Computed values

We ran PBEsol on a hydrogen-for-nitrogen substitution (HN) (site 1 of 3) in trigonal Ta2W3C2N3 (P3m1) (11.1% H-doped) and found that its lattice constant a is 2.911 Å, its lattice constant c is 14.20 Å, its mean distance from the doped site to its 6 nearest neighbours is 2.211 Å and its change in volume per atom is 0.020 %.
We ran r2SCAN on an antimony-for-tin substitution (SbSn) in rhombohedral SnSi3 (R3m) (1 out of 7) and found that its lattice constant a is 4.030 Å, its lattice constant c is 19.96 Å, its mean distance from the doped site to its 4 nearest neighbours is 2.580 Å and its change in volume per atom is -0.389 %.
When TaWS2Se2 (P-6m2) is calculated with PBE+D3(BJ), the lattice constant a is 3.281 Å and the lattice constant c is 12.40 Å.
When I substituting for S (site 1 of 3) in Sn2S3Se (P3m1) (8.33% I) is calculated with PBE+D3(BJ), the lattice constant a is 3.742 Å, the lattice constant c is 12.05 Å, the mean distance from the doped site to its 3 nearest neighbours is 3.024 Å and the change in volume per atom is 4.618 %.
We ran r2SCAN on monoclinic AgCu6 (C2/m) and found that its lattice constant a is 8.234 Å, its lattice constant b is 3.643 Å, its lattice constant c is 5.811 Å, its density is 9.401 g/cm³, its mean distance to the nearest neighbour is 2.522 Å and its β of the conventional cell is 97.64 °.
We ran PBEsol on Al substituting for Si (site 1 of 5) in SnSi5C6 (Pm) (1 in 10) and found that its lattice constant a is 5.512 Å, its lattice constant b is 3.157 Å, its lattice constant c is 7.810 Å, its mean distance from the doped site to its 4 nearest neighbours is 1.997 Å and its change in volume per atom is 1.247 %.
When an antimony-for-silicon substitution (SbSi) in orthorhombic SiSn (Pmma) (25% Sb-doped) is calculated with PBEsol, the lattice constant a is 4.595 Å, the lattice constant b is 4.264 Å, the lattice constant c is 5.879 Å, the mean distance from the doped site to its 4 nearest neighbours is 2.780 Å and the change in volume per atom is 8.023 %.
When rhombohedral Ge2Si3 (R3m) is calculated with PBE, the lattice constant a is 3.951 Å and the lattice constant c is 48.31 Å.
We ran PBE on a zinc-for-cobalt substitution (ZnCo) in orthorhombic CoWP (Pnma) (1 out of 8) and found that its lattice constant a is 5.780 Å, its lattice constant b is 3.769 Å, its lattice constant c is 6.834 Å, its mean distance from the doped site to its 4 nearest neighbours is 2.403 Å and its change in volume per atom is 1.592 %.
We ran PBEsol on a tin-for-aluminum substitution (SnAl) (next to 8 Rh) in tetragonal IrRh4Al5 (P4/m) (1 out of 15) and found that its lattice constant a is 6.704 Å, its lattice constant c is 2.989 Å, its mean distance from the doped site to its 8 nearest neighbours is 2.637 Å and its change in volume per atom is 1.928 %.
We ran r2SCAN on Al substituting for Si (site 1 of 2) in TaSiC2 (P3m1) (1 in 8) and found that its lattice constant a is 3.249 Å, its lattice constant c is 10.83 Å, its mean distance from the doped site to its 4 nearest neighbours is 2.026 Å and its change in volume per atom is 0.949 %.
We ran r2SCAN+D3(BJ) on trigonal WSSe (P3m1) and found that its lattice constant a is 3.232 Å and its lattice constant c is 25.49 Å.
When orthorhombic MgHg3ZnTe5 (Imm2) is calculated with PBEsol, the lattice constant a is 4.543 Å, the lattice constant b is 4.544 Å and the lattice constant c is 31.92 Å.
We ran PBEsol on monoclinic Pd2GeSi (Pm) (remark: doubtful: the k-mesh, or the interpolation on it, may be too coarse) and found that its lattice constant a is 5.716 Å, its lattice constant b is 3.427 Å and its lattice constant c is 12.39 Å.
When monoclinic CoPdSi2 (P21) is calculated with PBEsol, the lattice constant a is 4.589 Å, the lattice constant b is 4.610 Å, the lattice constant c is 4.603 Å, the density is 7.558 g/cm³, the mean distance to the nearest neighbour is 2.378 Å and the β of the conventional cell is 91.82 °.
We ran PBE+D3(BJ) on trigonal Bi6TeSe5 (P3m1) and found that its lattice constant a is 4.248 Å and its lattice constant c is 22.87 Å.
When hexagonal Ni2SbTe2 (P63/mmc) is calculated with PBE, the lattice constant a is 3.938 Å, the lattice constant c is 16.03 Å, the density is 7.626 g/cm³, the mean distance to the nearest neighbour is 2.589 Å and the shortest distance between two atoms is 2.578 Å. In experiments on it, a = 3.903, c = 15.634 Å (diffraction).
We ran PBEsol on MgCuAs (P4/nmm) and found that its lattice constant a is 3.953 Å and its lattice constant c is 6.245 Å. Measurements on MgCuAs (P4/nmm) find a = 3.953, c = 6.225 Å (C38).
We ran PBE on an iodine-for-selenium substitution (ISe) in orthorhombic ruthenium diselenide (Pnnm) (12.5% I-doped) and found that its lattice constant a is 5.055 Å, its lattice constant b is 6.092 Å, its lattice constant c is 3.834 Å, its mean distance from the doped site to its 4 nearest neighbours is 2.671 Å and its change in volume per atom is 5.460 %.
When a gold-for-iron substitution (AuFe) in full-Heusler TaFe2Al (Fm-3m) (1 out of 16) is calculated with PBEsol, the lattice constant a is 5.892 Å, the mean distance from the doped site to its 8 nearest neighbours is 2.636 Å and the change in volume per atom is 2.365 %.
When monoclinic GeSiN2O (P21) is calculated with PBEsol, the lattice constant a is 5.370 Å, the lattice constant b is 4.987 Å, the lattice constant c is 5.387 Å, the density is 3.729 g/cm³, the mean distance to the nearest neighbour is 1.698 Å and the β of the conventional cell is 116.7 °.
We ran PBE on tetragonal WTiO4 (I-4m2) and found that its lattice constant a is 3.937 Å, its lattice constant c is 8.714 Å, its density is 7.271 g/cm³, its mean distance to the nearest neighbour is 1.971 Å and its shortest distance between two atoms is 1.970 Å.
We ran PBEsol on monoclinic Ga5As4Sb (Cm) and found that its lattice constant a is 13.53 Å, its lattice constant b is 4.091 Å and its lattice constant c is 9.997 Å.
When a chlorine-for-carbon substitution (ClC) (site 1 of 4) in trigonal Ti3Ta2Nb3C4 (P3m1) (8.33% Cl-doped) is calculated with PBEsol, the lattice constant a is 3.094 Å, the lattice constant c is 19.65 Å, the mean distance from the doped site to its 6 nearest neighbours is 2.330 Å and the change in volume per atom is 1.935 %.
We ran PBE on hcp lithium and found that its lattice constant a is 3.059 Å and its lattice constant c is 5.008 Å. When it is measured, a = 3.111 Å (β (A3, hcp), below 78 K).
When monoclinic Hf2CN (P2/m) is calculated with r2SCAN, the lattice constant a is 5.599 Å, the lattice constant b is 3.235 Å and the lattice constant c is 7.928 Å.
We ran r2SCAN on Sc3InN4 (Pmmm) and found that its lattice constant a is 3.219 Å, its lattice constant b is 4.560 Å, its lattice constant c is 12.85 Å, its density is 5.383 g/cm³, its mean distance to the nearest neighbour is 2.258 Å and its mean distance from In to its 6 nearest neighbours is 2.299 Å.
When an antimony-for-silicon substitution (SbSi) (9-fold site) in trigonal diplatinum silicide (P31m) (1 out of 9) is calculated with PBEsol, the lattice constant a is 6.629 Å, the lattice constant c is 3.500 Å, the mean distance from the doped site to its 9 nearest neighbours is 2.651 Å and the change in volume per atom is 3.028 %.
We ran r2SCAN on hexagonal TiTaSi2 (P-6m2) and found that its lattice constant a is 2.931 Å and its lattice constant c is 8.267 Å.
When Ni substituting for Co in TaNbCo4 (F-43m) (1 in 16) is calculated with PBEsol, the lattice constant a is 6.639 Å, the mean distance from the doped site to its 6 nearest neighbours is 2.354 Å and the change in volume per atom is 0.081 %.
When a gallium-for-platinum substitution (GaPt) (next to 1 Ge, 2 Ir, 2 Pt and 5 Si) in monoclinic IrPt3GeSi3 (Pm) (16.7% Ga-doped) is calculated with PBE, the lattice constant a is 5.650 Å, the lattice constant b is 3.688 Å, the lattice constant c is 6.026 Å, the mean distance from the doped site to its 10 nearest neighbours is 2.727 Å and the change in volume per atom is 1.566 %.
When a hafnium-for-niobium substitution (HfNb) in hexagonal niobium diboride ((0001)-oriented, in-plane biaxial strain of +1.2%, 1 of 8 sites doped) is calculated with PBEsol, the lattice constant a is 3.133 Å, the lattice constant c is 3.279 Å, the mean distance from the doped site to its 12 nearest neighbours is 2.449 Å and the change in volume per atom is 0.657 %.